Simulation summary

Ge₃SSeTe (Cm) by DFT (PBEsol) -> lattice constant a 7.084 Å, lattice constant b 3.962 Å, lattice constant c 9.625 Å, density 5.614 g/cm³, mean distance to the nearest neighbour 2.612 Å, β of the conventional cell 91.12 °
Sc$_2$K$_2$As$_2$O (I4/mmm) by r2SCAN+rVV10 -> lattice constant a 4.358 Å, lattice constant c 16.75 Å, density 3.487 g/cm³, mean distance to the nearest neighbour 2.607 Å
triclinic CaGe$_2$O$_5$, ε$_{biax}$ = +2% in the (010) plane by hybrid DFT (HSE06) -> lattice constant a 5.563 Å, lattice constant b 5.490 Å, lattice constant c 7.039 Å, density 4.681 g/cm³, mean distance to the nearest neighbour 1.846 Å, shortest distance from Ca to its first shell of neighbours 2.301 Å [lab value: CaGe2O5 (P-1): c = 6.862 Å (powder X-ray diffraction, on the paper's own axes); unstrained CaGe2O5 (phase not stated): density = 4.86 g/cm³]
intermetallic TaTi$_4$W$_5$ (P4/mmm) by DFT (r2SCAN) -> lattice constant a 3.193 Å, lattice constant c 15.76 Å, density 13.35 g/cm³, mean distance to the nearest neighbour 2.747 Å